Calculated properties

Formula  Symmetry  Case  Theory  Remark  Result  expt.
Ga$_4$PN$_3$  P-43m, no. 215  (111) biaxial strain, ε = +1%  PET-OMAD-S (machine-learned potential)  -  volume per atom 13.5 Å3/atom  -
InAs  Immm, no. 71  -  PBE+rVV10L  -  formation energy from the elements -0.05 eV/atom  InAs (F-43m): formation enthalpy = -58.6 kJ/mol (298 K)
B1 PbTe  -  -  rSCAN  -  polycrystalline shear modulus in the Voigt-Reuss-Hill approximation 26.39 GPa; modulus of elasticity (Hill average) 65.42 GPa; C11 113.7 GPa; C12 5.94 GPa; C44 15.65 GPa; Poisson's ratio ν$_H$ in the Hill approximation 0.239  shear modulus = 21.1 GPa (rock salt, ultrasonic sound velocity), Young's modulus = 56.9 GPa, C11 = 125.8 GPa (10 K, measured by Houston et al.), C12 = 8 GPa (cubic), C44 = 13.43 GPa (altaite, 298 K), Poisson's ratio = 0.27 (cubic, 293 K, polycrystal average from single-crystal data)
BaPbTi$_2$O$_6$  P4/mmm, no. 123  in the BaPbHf$_2$O$_6$ lattice  DFT (PBE)  -  calculated energy band gap 1.58 eV  -
Al4P3As  R3m  +4.5% shear strain between [0001] and [11-20]  PBE+D3(BJ)  -  calculated energy band gap 1.17 eV  -
anatase TiO$_2$  I4$_1$/amd, no. 141  (001) biaxial strain, ε = +1.2%  DFT (PBEsol)  -  volume per atom 11.5 Å3/atom  unstrained TiO2 (I41/amd): volume = 11.35 Å³/atom (298 K, diffraction)
trigonal Te  -  +0.8% [1-100] uniaxial strain  DFT (PBEsol)  -  ⟨ε$_⊥$⟩ -0.206 %  -
cubic Laves phase ScIr$_2$  -  -  DFT (PBE)  -  ρ$_{calc}$ 14.10 g/cc; average distance from each atom to its closest neighbor 2.765 Å; lattice parameter along the a axis 7.396 Å; mean Ir-site bond distance (CN = 6) 2.615 Å  a = 7.348 Å (diffraction)
B20 CoSi  P2$_1$3, no. 198  (001) biaxial strain, ε = +1.2%  DFT (PBEsol)  -  E(ε) − E(0) 3.975 meV atom⁻¹; average of the two in-plane principal stresses (tension taken as positive) 5.037 GPa  -
AgCrSe$_2$  R3m, no. 160  under biaxial strain of +1% in the (0001) plane, other dimensions fixed  PBE+U  doubtful: the gap is so narrow that the bands may be crossed or inverted  calculated energy band gap 0.03 eV  unstrained AgCrSe2 (ordered layered phase, R3m): band gap = 0.5 eV (single crystal, optical conductivity from reflectivity)
CrTaN$_2$  P4/mmm, no. 123  in the TiTaN$_2$ lattice  AM05  -  electronic density of states near the Fermi level (within about 0.2 eV) 0.458 states/eV per atom; mean carrier speed at the Fermi energy 6.010 10⁵ m/s; spin polarisation near the Fermi level 10.20 %; maximum atom-resolved spin moment 2.475 μB  -
ZrTaNbN3  Imm2  +0.5% uniaxial strain along [100]  PET-OMat-S (machine-learned potential)  -  volume per atom 11.3 Å3/atom  -
SrH$_4$O$_3$  Pmc2$_1$, no. 26  (100) biaxial strain, ε = +0.8%  PBE+D3(BJ)  -  maximum distance from H to its first-shell neighbors 1.016 Å; out-of-plane strain ε$_⊥$ for the (100) orientation -0.480 %  -
Ta$_5$MoC$_6$  C2/m, no. 12  P = 5 GPa  DFT (PBEsol)  -  volume per atom 10.7 Å3/atom  -
Fe$_2$Co$_3$Ag$_3$  P4mm, no. 99  -  DFT-LDA  doubtful  spin polarisation near the Fermi level -56.62 %  -
SnPbTeSe  P1, no. 1  -  DFT (PBE)  -  ρ$_{calc}$ 6.805 g/cc; average distance from each atom to its closest neighbor 2.963 Å; lattice parameter along the a axis 6.410 Å; b lattice parameter 6.413 Å; lattice constant c 7.735 Å; avg. 1NN shell distance (Pb site) 3.024 Å  -
In$_3$Ga$_2$Sb$_4$As  R3m, no. 160  -  MACE-MPA-0 (machine-learned potential)  -  formation energy from the elements -0.12 eV/atom  -
VN  P63mc  +1% biaxial strain in the (0001) plane  optB88-vdW  -  electronic DOS g(E$_F$) 0.533 states/eV per atom; mean carrier speed at the Fermi energy 2.193 10⁵ m/s; E(ε) − E(0) 1.703 meV atom⁻¹; average of the two in-plane principal stresses (tension taken as positive) 2.716 GPa  -
rock salt BaTe  -  -  GW (G0W0 from PBE)  -  calculated minimum direct band gap 3.093 eV  -
CoAgSi$_2$  Pmc2$_1$, no. 26  (100) biaxial strain, ε = -1%  DFT (PBEsol)  -  calculated energy band gap 0.00 eV  -
Li$_2$NiMn$_3$O$_8$  R-3m, no. 166  (0001) biaxial strain, ε = +1%  SevenNet-l3i5+D3(BJ) (machine-learned potential)  not the ground state  volume per atom 10.2 Å3/atom  -
Ba$_2$BiTaO$_6$  Amm2, no. 38  -  MACE-MPA-0 (machine-learned potential)  -  lowest Γ-point phonon frequency excluding acoustic modes (imaginary reported as negative) 13.79 cm⁻¹  -
Pt$_3$CoGeSi$_3$  Pm, no. 6  (001) biaxial strain, ε = -0.5%  DFT (PBEsol)  -  volume per atom 14.2 Å3/atom  -
Ni  -  -  AM05  -  electronic density of states near the Fermi level (within about 0.2 eV) 1.663 states/eV per atom; mean carrier speed at the Fermi energy 2.857 10⁵ m/s; spin polarisation near the Fermi level -79.21 %; maximum atom-resolved spin moment 0.644 μB  ordered moment = 0.62 μB (for Ni, neutron scattering)
Mn$_2$Fe$_3$Ni$_5$  P2/m, no. 10  -  DFT (PBE)  -  formation energy from the elements -0.03 eV/atom  -
Mg$_2$CdZnSe$_4$  Pm, no. 6  +2% [100] uniaxial strain  PET-MAD-S 1.6 (machine-learned potential)  -  lowest Γ-point phonon frequency excluding acoustic modes (imaginary reported as negative) 46.94 cm⁻¹  -
AuBiCl4  Cmmm  -  r2SCAN+D3(BJ)  -  electron band mass 0.45 m_e  -
W$_2$SeTe$_3$  -  atomically thin sheet, uniaxial strain of +0.75% in the sheet plane, transverse to the shortest primitive vector  HSE06@PBE  doubtful  electron affinity χ 3.14 eV  -
MnSbS$_2$Br  C2/m, no. 12  magnetic ordering: ferromagnetic  HSE06 hybrid DFT  -  maximum atom-resolved spin moment 4.501 μB  -
Zn$_4$TeSe$_3$  P-43m, no. 215  -  DFT (PBEsol)  -  volume per atom 23.7 Å3/atom  -
4H-SiC  -  (0001) biaxial strain, ε = +1%  GFN1-xTB (tight binding)  -  volume per atom 11.5 Å3/atom  unstrained SiC (24-layer polytype, R3m): volume = 10.37 Å³/atom (diffraction)
NaW$_2$O$_6$  Fm-3m, no. 225  -  DFT (PBE)  -  electronic density of states near the Fermi level (within about 0.2 eV) 0.147 states/eV per atom  -